PrSeF (space group P4/nmm), on the lattice of PrSF by DFT-PBEsol → largest spin moment on one atom 1.911 μB
FrLiCuPo2 (space group I-4m2) by DFT-HSE06 → formation energy -0.58 eV/atom
Cu<sub>3</sub>Ag (space group P-6m2) by DFT-PBEsol → elastic constant C13 95.09 GPa, elastic constant C33 243.1 GPa, elastic constant C44 38.35 GPa, Drude plasma energy (mean over directions) 8.556 eV, Drude plasma energy (in the basal plane) 8.590 eV, Drude plasma energy (along c) 8.486 eV
In<sub>7</sub>N<sub>2</sub>P<sub>4</sub>As (space group R3m) by GFN1-xTB (tight binding) → volume 24.0 Å³/atom
ordered Sn<sub>1.5</sub>Si<sub>1.5</sub>Pb (space group Amm2), at 1 GPa by DFT-r2SCAN → density of states within about 0.2 eV of the Fermi level 0.096 states/eV per atom
ordered TiTa<sub>0.5</sub>Nb<sub>0.5</sub>Cu<sub>4</sub> (space group C2/m) by DFT-r2SCAN → density of states within about 0.4 eV of the Fermi level 0.423 states/eV per atom, highest zone-centre vibration of the computed cell 307.7 cm⁻¹, energy of mixing from TiNbCu4 and TiTaCu4 in the Immm structure 0.174 meV/atom
MgZnSSe (space group R3m) by DFT (LDA) → theoretical smallest direct gap 1.426 eV
ZnN<sub>2</sub> (space group C2/m), on the lattice of HgN2 by DFT-r2SCAN → mean distance to the nearest neighbour 1.870 Å
NiAgAl<sub>2</sub> (space group R3m) by PET-OMat-S (machine-learned potential) → bulk modulus 104 GPa
Rb<sub>2</sub>KTcO<sub>4</sub> (space group I-4), at 7.5 GPa by DFT-r2SCAN (remark: without LO-TO splitting) → highest zone-center phonon frequency 836 cm-1
CsRbSbF5 (space group Amm2) by PET-MAD-S 1.6 (machine-learned potential) → bulk modulus 23 GPa
Ag2NiO2 (space group R-3m) by PBEsol+DMFT → theoretical band gap 0.00 eV; vs expt.: Ag2NiO2 (C2/m): band gap 0 eV (a metal, no gap)
Cs<sub>2</sub>CaCl<sub>2</sub>I<sub>2</sub> (space group I4/mmm) by DFT-PBEsol → static dielectric constant 6.8
Sc2Ge (space group P4/nmm) by rev-vdW-DF2 → density of states within about 0.2 eV of the Fermi level 0.775 states/eV per atom
KLi<sub>2</sub>F<sub>3</sub> (space group Immm), -1.6% biaxial strain in the (010) plane by DFT-PBEsol (remark: without LO-TO splitting) → highest zone-center phonon frequency 501 cm-1
Ca<sub>6</sub>HfO<sub>8</sub> (space group Fm-3m) by DFT-PBEsol (remark: without LO-TO splitting) → highest zone-center phonon frequency 606 cm-1
KScZr2O6 (space group Imm2) by DFT-PBEsol → hole mass (harmonic mean over directions) 1.221 m_e
Ti3VSi4 (space group Pmmm) by DFT-r2SCAN → lattice constant a 3.525 Å, lattice constant b 4.209 Å, lattice constant c 7.541 Å, density 4.554 g/cm³, mean distance to the nearest neighbour 2.568 Å
titanium monoxide (space group P-62m), -0.8% biaxial strain in the (10-10) plane by rSCAN → density of states within about 0.2 eV of the Fermi level 0.113 states/eV per atom
CsRbPdCuCl<sub>6</sub> (space group I-4m2) by r2SCAN+rVV10 → density of states within about 0.4 eV of the Fermi level 0.227 states/eV per atom
AgAuSn<sub>8</sub> (space group C222) by r2SCAN+SOC → density of states within about 0.2 eV of the Fermi level 0.432 states/eV per atom
ordered LaOCl<sub>0.5</sub>I<sub>0.5</sub> (space group P4mm) by DFT-HSE06 → volume 23.8 Å³/atom
Al2SSe2 (space group Imm2) by DFT-HSE06 → theoretical band gap 3.33 eV
K<sub>2</sub>AgOI (space group P4/mmm), on the lattice of K2NaOI by DFT-HSE06 → theoretical band gap 1.91 eV
ordered Cs<sub>0.5</sub>Rb<sub>0.5</sub>In<sub>0.5</sub>Ga<sub>0.5</sub>O<sub>2</sub> (space group I-4) by DFT-HSE06 (remark: doubtful: it includes the strain energy of another functional's geometry) → energy of mixing from CsRbGa2O4 and CsRbIn2O4 in the I-4 structure 4.855 meV/atom
V<sub>4</sub>FeMo<sub>3</sub> (space group Fmmm) by DFT-r2SCAN → lowest optical phonon at the zone centre (negative if imaginary) 106.6 cm⁻¹
LiYSeTe (space group P3m1) by DFT-PBEsol → volume 27.5 Å³/atom
MgAu<sub>2</sub>Sn (space group P4/mmm) by HISS (remark: doubtful) → mean Fermi velocity 11.52 10⁵ m/s
RbMoTeO<sub>6</sub> (space group P312) by SCAN (remark: doubtful: a missing or small moment may come from starting with too little spin, or none) → density of states within about 0.2 eV of the Fermi level 0.203 states/eV per atom
BiGa<sub>3</sub>S<sub>2</sub>Te<sub>4</sub> (space group R3m) by rVV10 (remark: without LO-TO splitting) → highest zone-center phonon frequency 226 cm-1
Sc2BN3 (space group C2/m) by BEEF-vdW → formation energy -0.97 eV/atom
MnFe<sub>7</sub> (space group Fm-3m), on the lattice of MnNi7 by DFT (LDA) → density of states within about 0.2 eV of the Fermi level 1.779 states/eV per atom, largest spin moment on one atom 0.000 μB